Within PET-OMat-S (machine-learned potential), ZnCdMg<sub>2</sub>O<sub>4</sub> [P3m1] (P3m1 order with 30% unlike pairs) is found to have an energy difference ΔE with respect to the P3m1 arrangement having 40% dissimilar-atom pairs of 0.234 meV/atom.
In experiments on LaScO3 (Pnma), the band gap is 6.0 eV (onset of optical conductivity). lanthanum scandium oxide [R-3c] was studied in DFT-HSE06, where its computed minimum direct band gap equals 5.778 eV.
Within optB88-vdW, Zn5S4Se [I-4m2] (-1.2% biaxial strain in the (001) plane) is found to have a computed minimum direct band gap of 1.811 eV.
BeTeO<sub>4</sub> [I-4] was studied in MACE-MPA-0 (machine-learned potential), where its Hill shear modulus equals 19.64 GPa, its isotropic Young's modulus in the Voigt–Reuss–Hill (VRH) scheme equals 47.47 GPa, its elastic modulus C<sub>11</sub> equals 60.39 GPa, its elastic modulus C<sub>12</sub> equals -10.35 GPa, its elastic modulus C<sub>13</sub> equals 25.96 GPa and its elastic modulus C<sub>33</sub> equals 60.04 GPa.
GeSi<sub>3</sub> [Cmcm] was studied in GFN1-xTB (tight binding), where its Hill shear modulus equals 42.38 GPa, its isotropic Young's modulus in the Voigt–Reuss–Hill (VRH) scheme equals 108.2 GPa, its ν (Hill average) equals 0.276, its theoretical Vickers hardness (H<sub>v</sub>, empirical model) equals 6.400 GPa, its longitudinal sound velocity v<sub>l</sub> (polycrystalline) equals 6.893 km s⁻¹ and its transverse elastic wave velocity in the polycrystal equals 3.833 km s⁻¹.
Within PBE+D3(BJ), Mo<sub>2</sub>WTaSe<sub>8</sub> [Pmm2] (+1.12% shear strain between [100] and [001]) (remark: doubtful) is found to have a density of states within about 0.4 eV of the Fermi energy of 0.273 states/eV per atom.
Within optB88-vdW, lithium aluminum disulfide [R-3m] is found to have a Debye temperature from elastic constants of 569.8 K.
Within DFT-PBEsol, Sb3NTe3 [P-62m] is found to have a formation energy of 0.15 eV atom⁻¹.
SrZnS2 [R-3m] was studied in MACE-MPA-0 (machine-learned potential), where its lowest ω<sub>opt</sub>(Γ) (< 0 if imaginary) equals -44.43 1/cm.
Within DFT-PBEsol, TiAgTeSe [R3m] (at 8 GPa) is found to have a density of states within about 0.2 eV of the Fermi energy of 0.667 states/eV per atom and a mean Fermi speed of 3.736 10⁵ m/s.
Within DFT-PBEsol, Zn<sub>4</sub>CdMg<sub>3</sub>O<sub>8</sub> [Pm] is found to have an average volume per atom of 12.4 Å³/atom.
lead zirconate titanate 50/50 [P4/mmm] (at 4.5 GPa) was studied in DFT-PBE, where its m<sub>h</sub>* (harmonic average over directions) equals 0.404 m_0.